In experiments on unstrained Sr2TiO4 (I4/mmm), the volume is 13.58 Å³/atom (diffraction). Within rigid-ion Morse (force field), Ruddlesden-Popper Sr2TiO4 in #139 (-1% uniaxial strain along [100]) is found to have a volume of 13.8 Å³/atom.
Within PBE, ScAlN2 in #33 is found to have a lattice constant a of 5.780 Å, a lattice constant b of 6.781 Å, a lattice constant c of 5.030 Å, a density of 3.367 g/cm³ and a mean distance to the nearest neighbour of 1.946 Å.
Hf2WMoN4 in #12 was studied in MS2, where its density of states within about 0.2 eV of the Fermi level equals 0.241 states/eV per atom.
Ti2Ag in #139 was studied in PBEsol, where its volume equals 16.5 Å³/atom.
Within PBE, NiAs-type NiS (+0.75% uniaxial strain along [1-100]) is found to have a mean transverse strain of -0.313 %.
Within PET-OMat-S (machine-learned potential), CoRu2Ni in P3m1 is found to have a bulk modulus of 229 GPa.
Measurements on Sr2VO4 (I4/mmm) find a = 3.827, c = 12.548 Å (powder, 20 K, high-resolution synchrotron XRD). layered perovskite Sr2VO4 was studied in r2SCAN, where its lattice constant a equals 3.800 Å, its lattice constant c equals 12.73 Å, its density equals 5.242 g/cm³, its mean distance to the nearest neighbour equals 2.100 Å, its shortest distance from V to its first shell of neighbours equals 1.900 Å and its longest distance from V to its first shell of neighbours equals 2.004 Å.
InGaTe2 in #123 was studied in PET-MAD-S 1.6 (machine-learned potential), where its formation energy equals -0.31 eV/atom.
SnGeO4 in Immm was studied in PBEsol (remark: doubtful: it includes the strain energy of another functional's geometry), where its formation energy equals -1.75 eV/atom.
Within PBEsol, Sc4AlGaN6 in #5 is found to have a calculated smallest direct gap of 1.439 eV.
PbGe in #216 (+0.75% biaxial strain in the (110) plane) was studied in PET-OMat-S (machine-learned potential), where its energy relative to the unstrained cell equals 0.845 meV/atom and its mean in-plane stress, positive in tension equals 0.546 GPa.
antifluorite Li2S in Fm-3m (+3.6% biaxial strain in the (110) plane) was studied in LDA, where its lowest optical phonon at the zone centre (negative if imaginary) equals 290.9 cm⁻¹ and its mean electronic relative permittivity equals 3.979.
Within PBE, Cs2Se in P21/c is found to have a formation energy of -1.07 eV/atom.
CdHgTe2 in #156 was studied in PET-MAD-S 1.6 (machine-learned potential), where its formation energy equals -0.39 eV/atom.
Within PBE, TaVO4 in #113 (remark: doubtful: it includes the strain energy of another functional's geometry) is found to have a formation energy of -2.69 eV/atom.
Measurements on unstrained BaTiO3 (P4mm) find a band gap of 3.2 eV. hexagonal BaTiO3 (+2% uniaxial strain along [1-100]) was studied in WC, where its calculated band gap equals 1.73 eV.
Within HSE06@PBE, Pb6HgZnS8 in #10 (on the lattice of Pb6HgZnSe8) is found to have a calculated smallest direct gap of 1.568 eV.
WMoO6 in #99 (-1% biaxial strain in the (001) plane) was studied in MACE-MPA-0 (machine-learned potential), where its volume equals 14.4 Å³/atom.
Within SevenNet-0 (machine-learned potential), ScTaO4 in #65 is found to have a shear modulus (Hill average) of 81.03 GPa, a Young's modulus (Hill average) of 211.1 GPa, a Poisson's ratio (Hill average) of 0.303, a longitudinal speed of sound in a polycrystal of 6.610 km/s, a transverse speed of sound in a polycrystal of 3.517 km/s and an elastic Debye temperature of 507.5 K.
Within rev-vdW-DF2, 2H-WSe2 (+1% biaxial strain in the (0001) plane) is found to have an energy relative to the unstrained cell of 2.855 meV/atom and a mean in-plane stress, positive in tension of 2.134 GPa.
Within r²SCAN+D3(BJ), In3GaSe3S in #156 (-2% biaxial strain in the (0001) plane) is found to have a lattice constant a of 3.834 Å, a lattice constant c of 16.83 Å, a density of 5.295 g/cm³, a mean distance to the nearest neighbour of 2.550 Å, a shortest distance from In to its first shell of neighbours of 2.512 Å and a longest distance from In to its first shell of neighbours of 2.782 Å.
Fe3CoPt3Ni5 in #25 was studied in LDA, where its density of states within about 0.4 eV of the Fermi level equals 0.959 states/eV per atom, its spin polarisation near the Fermi level equals -44.85 % and its largest spin moment on one atom equals 2.821 μB.
KScO2 in #166 was studied in LDA, where its lowest optical phonon at the zone centre (negative if imaginary) equals 135.5 cm⁻¹.
An ultrathin sheet of SnHfO3 was studied in PBEsol, where its calculated smallest direct gap equals 3.793 eV.